Compound  Symmetry  System  Functional  Remark  V/N [Å^3/atom]  expt.
Ta2SnSe4  Imm2  +1.2% biaxial strain in the (100) plane  GGA-PBEsol  -  23.3  -
Ba₂GeSe₄  P2₁/m  +3% biaxial strain in the (100) plane  GGA-PBEsol  -  30.6  unstrained Ba2GeSe4 (P21/m): volume = 30.72 Å³/atom (diffraction)
Sr₂Ag₂MgO₂Se₂  I4/mmm  -  GGA-PBEsol  -  17.9  -
Fe₇Co  Pmmm  -  rVV10  -  11.6  -
Hf₄NbFe₅  P4/mmm  spins alternating (110) planes  GGA-PBEsol  -  14.6  -
Y₆Rh₂Al₅ZnGe₄  Amm2  -  GGA-PBEsol  -  19.2  -
V₅Pb  Cmmm  -  GGA-PBEsol  -  14.5  -
HRhS₂  Pmn2₁  -0.8% biaxial strain in the (010) plane  PET-MAD-S 1.6+D3(BJ) (machine-learned potential)  -  15.7  -
Hf5Mn4Cu  P4/mmm  -  GGA-PBEsol  -  15.4  -
B2 VRu  Pm-3m  at 16 GPa  vdW-DF-cx  -  12.6  VRu (Pm-3m) at ambient pressure: volume = 13.37 Å³/atom (diffraction)
AuAlTeSe  P4mm  at 4 GPa  MACE-MPA-0 (machine-learned potential)  -  21.9  -
Ti₃C₂N  Immm  at 3 GPa  GGA-PBEsol  -  9.6  -
Ga₆PAs₅  Cm  -1% biaxial strain in the (010) plane  PET-OMat-S (machine-learned potential)  -  23.0  -
Cu₄GeSb₃  Pm-3m  -  GAM  -  20.3  -
Hf₆Ga₂C  P4/mmm  -  PET-OMat-S (machine-learned potential)  -  18.7  -
PtLi₈  I4/mmm  -  GGA-PBEsol  -  17.0  -
Sc₃CuZn₂CdSi₂  Amm2  -  PET-MAD-S 1.6 (machine-learned potential)  -  17.0  -
B₆As₅Sb  Cm  -  GFN1-xTB (tight binding)  -  13.6  -
FeIrAs  P-62m  -  SevenNet-0 (machine-learned potential)  -  14.7  -
Sc₄AuCu₂Ga  R-3m  -  GGA-PBEsol  -  17.6  -
La₃LuBiSb₃  Amm2  -  PET-OMat-S (machine-learned potential)  -  33.9  -
WAlO4  C2/m  -1.2% biaxial strain in the (001) plane  MACE-MPA-0+D3(BJ) (machine-learned potential)  doubtful  10.3  unstrained WAlO4 (C2/m): volume = 9.78 Å³/atom (diffraction)
SrCu₂NiF₈  P2/m  -  MACE-MPA-0 (machine-learned potential)  not the ground state; doubtful  13.6  -
silver arsenate (Ag₃AsO₄)  P-43n  at 2 GPa  SG4  -  13.9  Ag3AsO4 (P-43n) at ambient pressure: volume = 14.31 Å³/atom (diffraction)
Ga₆AlSb₆As  R3m  at 2 GPa  GGA-PBEsol  -  26.9  -
Ti₂CoAl₅  C2/m  -  HSE  -  14.9  -
Y₃Cu₄As₄  Immm  -  PET-OMat-S (machine-learned potential)  -  18.5  -
CoPd₅Ni₆  Pmm2  -  EAM (force field)  -  12.9  -
CsUAuS3  Cmcm  -  GGA-PBEsol  -  26.0  -
MgAu₂F₁₂  P-4m2  -  rev-vdW-DF2  -  15.5  -
ZrPt₅Co₂  I4/mmm  no spin  r²SCAN  -  14.6  -
MgCd3Te4  Pm-3m  -  rMS-RPBEl  -  27.9  -